First-principles data

crystal & space group & case & theory & calculated direct gap E$_{g}$,dir [eV] & measured \\
\hline
zircon-type ScVO$_{4}$ & - & at 8 gigapascals & GLLB-SC & 4.730 & ScVO4 (I41/amd) at ambient pressure: optical gap = 3.49 eV (77 K, lowest band of the luminescence excitation spectrum) \\
half-Heusler TiIrSb & - & uniaxial strain ∥ [110]: -1.2% & hybrid DFT (HSE06) & 2.499 & unstrained TiIrSb (F-43m): smallest direct gap = 2.4 eV (powder, diffuse reflectance) \\
LiKSO$_{4}$ & I$\bar{4}$ & - & hybrid DFT (HSE06) & 7.166 & - \\
gahnite (ZnAl$_{2}$O$_{4}$) & - & - & hybrid DFT (HSE06) & 5.981 & - \\